DFT results

PBEsol gives K2NbO6Ta [Cm, No. 8] a lattice parameter a of 5.661 angstrom, a b-axis length of 5.655 angstrom, a cell length c of 7.967 angstrom, a ρ_calc of 5.835 g/cm^3, an average nearest-neighbor distance of 2.107 angstrom and a conventional unit cell angle β of 90.02 degrees. PBEsol gives Ir2Mo3Ni2W [Fmm2, No. 42] a polycrystalline longitudinal sound velocity of 5.816 km/s, a transverse acoustic velocity vT in polycrystalline form of 3.125 km/s and a ΘD (elastic) of 433.5 K. PBEsol predicts that CrMo3Ru2 [R-3m, No. 166] (under biaxial strain of -1.2% in the (11-20) plane) has a cell volume per atom of 14.2 A^3/atom. SevenNet-l3i5 (machine-learned potential) gives Er2Ni2Sn [Immm] (remark: not the ground state) a polycrystalline shear modulus in the Voigt-Reuss-Hill approximation of 24.30 GPa, a VRH-averaged elastic modulus E of 67.00 GPa, a ν (Hill average) of 0.378, a polycrystalline longitudinal sound velocity of 3.571 km/s, a transverse acoustic velocity vT in polycrystalline form of 1.580 km/s and a ΘD (elastic) of 197.4 K. PBEsol gives GaIn3La4 [R-3m, No. 166] a C33 of 113.4 GPa, a C44 of 20.38 GPa, a ν (Hill average) of 0.320, a polycrystalline longitudinal sound velocity of 3.478 km/s, a transverse acoustic velocity vT in polycrystalline form of 1.790 km/s and a ΘD (elastic) of 195.3 K. LDA gives beta-Ga2O3 [C2/m, No. 12] (under biaxial strain of -2% in the (001) plane) a computed Eg of 2.43 eV. Experiment gives unstrained Ga2O3 (C2/m) a band gap of 4.9 eV (bulk). PBEsol gives AsF5ORb2 [I4mm, No. 107] (under biaxial strain of +1% in the (110) plane) (remark: without LO-TO splitting) a highest optical phonon frequency at Γ of 844 cm⁻¹. r2SCAN predicts that Cu3Ta [Fm-3m, No. 225] has a heat of formation of 0.11 eV atom⁻¹. PET-OMAD-S (machine-learned potential) predicts that Cu2CdGeTe4 [I-42m] has a bulk modulus of 51 GPa. PBEsol gives BaCu4O6Pb [C2/m, No. 12] a ΘD (elastic) of 337.5 K. HSE06 predicts that Ag2AuF6Na3 [C2/m, No. 12] (under biaxial strain of +0.8% in the (001) plane) has a computed Eg (direct) of 3.482 eV. r²SCAN+D3(BJ)-ATM gives AlCNbZr [P-3m1, No. 164] a DOS near EF (about ±0.2 eV) of 0.329 states/eV per atom. AM05 predicts that GaO8V2Y [I-4, No. 82] (constrained to the YScV2O8 lattice) has a computed Eg of 1.71 eV. PBEsol gives Al5As2P3 [Imm2, No. 44] (at 4 GPa) a frequency of the lowest Γ-point optical mode (negative values denote imaginary frequencies) of 74.73 cm⁻¹, an average lattice thermal conductivity at 300 K of 34.03 W/(m K) and a lattice thermal conductivity (κxx + κyy + κzz)/3 at 300 K with one isotope per element of 34.03 W/(m K). r2SCAN gives CV2 [R-3m, No. 166] (constrained to the Mo2C lattice) a frequency of the lowest Γ-point optical mode (negative values denote imaginary frequencies) of 212.1 cm⁻¹. PBEsol gives AgNSr6 [C2/m, No. 12] a bulk modulus of 19 GPa. r2SCAN gives trirutile MgO6Ta2 (under biaxial strain of -1.5% in the (001) plane) a computed Eg of 3.48 eV. In the lab, unstrained MgO6Ta2 (P42/mnm) shows a band gap of 4.28 eV (absorption edge in optical transmission). r2SCAN gives Cd6Te5Se [Cm] a heat of formation of -0.59 eV atom⁻¹. WC predicts that Y2CoNiSe6 [R-3] has a computed Eg of 0.00 eV. PET-OMAD-S (machine-learned potential) predicts that BaPbSSe [R3m] has a polycrystalline shear modulus in the Voigt-Reuss-Hill approximation of 22.28 GPa, a VRH-averaged elastic modulus E of 57.39 GPa, a C11 of 72.57 GPa, a C12 of 26.69 GPa, a C13 of 36.20 GPa and a C33 of 62.85 GPa. PBEsol predicts that O2Si [C2, No. 5] has a computed Eg of 5.66 eV. Measurements on O2Si (quartz, P3121) find a band gap of 9.0 eV (approximate). PBEsol predicts that As4Co2La2NiPt [C222, No. 21] has a cell volume per atom of 17.5 A^3/atom. mTASK gives Al3As2InSb2 [R3m, No. 160] (under biaxial strain of +3% in the (0001) plane) a computed Eg (direct) of 1.357 eV. AM05 predicts that AgCuF6 [R-3, No. 148] (under biaxial strain of +2.4% in the (11-20) plane) (remark: doubtful: a missing or small moment may come from starting with too little spin, or none) has a net spin moment of 0.00 μ_B/atom. PET-MAD-S 1.6 (machine-learned potential) predicts that Cd2Pb2S3Se [R-3m, No. 166] ([1-100]–[0001] shear strain: +2.4%) has a total energy per atom referenced to zero strain of 1.491 meV atom⁻¹ and a τ_shear of 0.817 GPa. SevenNet-l3i5 (machine-learned potential) predicts that CuOSY [R-3m, No. 166] has a frequency of the lowest Γ-point optical mode (negative values denote imaginary frequencies) of 79.12 cm⁻¹. LMBJ predicts that AgScSe2 [C2/m, No. 12] has an electron band mass of 0.93 m0. HSE06 gives C5CrSi2W2 [P3m1, No. 156] a net spin moment of 0.21 μ_B/atom. PET-OMat-S (machine-learned potential) gives Ir2CuAl [Fm-3m] a heat of formation of -0.37 eV atom⁻¹. r2SCAN predicts that AlRu2Sc3 [P4/mmm, No. 123] has a basal-plane ρe-ph at 300 K of 8.020 μΩ·cm, a ρph(300 K) along c of 19.08 μΩ·cm, an EPC constant λ of 0.240 and an electron mean free path at 300 K of 14.07 nm. MS2 predicts that KLiNb2O6 [R3, No. 146] has a hole conductivity effective mass (directional harmonic mean) of 1.771 m0. PET-MAD-S 1.6 (machine-learned potential) gives MgLaAgAu [R3m] a frequency of the lowest Γ-point optical mode (negative values denote imaginary frequencies) of 76.98 cm⁻¹.